We ran r²SCAN on the cesium bismuth fluoride CsBiF4 in C2 and found that its D_calc is 5.676 g/cm^3, its mean nearest-neighbour distance is 2.354 Å, its cell length a is 7.341 Å, its b-axis lattice constant is 4.347 Å, its length of lattice vector c is 7.981 Å and its conventional unit-cell parameter β is 106.2 °.
When Na3BrI2 in Cc is calculated with PBEsol, the D_calc is 2.756 g/cm^3, the mean nearest-neighbour distance is 2.900 Å, the cell length a is 8.385 Å, the b-axis lattice constant is 14.65 Å, the length of lattice vector c is 8.340 Å and the conventional unit-cell parameter β is 108.7 °.
We ran HSE06 on KHCl2 in R-3m and found that its D_calc is 1.463 g/cm^3, its mean nearest-neighbour distance is 1.960 Å, its cell length a is 4.924 Å, its length of lattice vector c is 18.01 Å and its first-shell ⟨d⟩ at the Cl site is 1.549 Å.
When the Ag-Pd-Ni-Ga compound AgPdNiGa in Pmmm is calculated with r²SCAN, the D_calc is 10.10 g/cm^3, the mean nearest-neighbour distance is 2.655 Å, the cell length a is 3.630 Å, the b-axis lattice constant is 3.876 Å, the length of lattice vector c is 4.006 Å and the mean bond length between the Ag site and its 12 nearest neighbours is 2.715 Å.
When the cesium thallium ruthenium chloride CsTlRuCl6 in F-43m is calculated with r²SCAN, the D_calc is 4.299 g/cm^3, the mean nearest-neighbour distance is 2.606 Å, the cell length a is 10.02 Å and the first-shell ⟨d⟩ at the Cl site is 2.338 Å.
We ran PBEsol on the chromium sulfide Cr2S3 in R-3c and found that its D_calc is 4.304 g/cm^3, its mean nearest-neighbour distance is 2.336 Å, its cell length a is 5.928 Å, its length of lattice vector c is 15.23 Å and its mean bond length between the Cr site and its 6 nearest neighbours is 2.341 Å. Experimentally, Cr2S3 (phase not stated) has a density of 3.8 g/cm³.
When CrB-type YSi in Cmcm is calculated with PBEsol, the D_calc is 4.613 g/cm^3, the mean nearest-neighbour distance is 2.701 Å, the cell length a is 4.234 Å, the b-axis lattice constant is 10.47 Å, the length of lattice vector c is 3.800 Å and the mean bond length between the Si site and its 9 nearest neighbours is 2.869 Å. In the lab, it shows a density of 4.515 g/cm³ (X-ray) and a = 4.26, b = 10.53, c = 3.83 Å (orthorhombic Cmcm, 300 K, powder XRD, on the paper's own axes).
When MnGaSbS in R3m is calculated with HSE06 (remark: not the ground state), the D_calc is 4.436 g/cm^3, the mean nearest-neighbour distance is 2.470 Å, the cell length a is 4.214 Å, the length of lattice vector c is 20.34 Å and the mean bond length between the Mn site and its 4 nearest neighbours is 2.593 Å.
We ran HSE06 on NaCaTiBiO6 in F-43m and found that its D_calc is 5.524 g/cm^3, its mean nearest-neighbour distance is 2.115 Å, its cell length a is 7.938 Å and its mean bond length between the Ca site and its 12 nearest neighbours is 2.807 Å.
When PtCu5Co4 in P3m1 is calculated with PBEsol, the D_calc is 10.78 g/cm^3, the mean nearest-neighbour distance is 2.483 Å, the cell length a is 2.545 Å, the length of lattice vector c is 20.55 Å and the mean bond length between the Co site and its 12 nearest neighbours is 2.503 Å.
When ordered Zn0.8Hg0.2O in I4/m is calculated with PBEsol, the D_calc is 8.384 g/cm^3, the mean nearest-neighbour distance is 2.063 Å, the cell length a is 7.029 Å and the mean bond length between the Zn site and its 6 nearest neighbours is 2.177 Å.
We ran HSE06 on the strontium aluminum niobium oxide Sr2AlNbO6 in P4/mmm (P4/mmm order with 67% unlike pairs) and found that its D_calc is 5.478 g/cm^3 and its mean nearest-neighbour distance is 2.100 Å.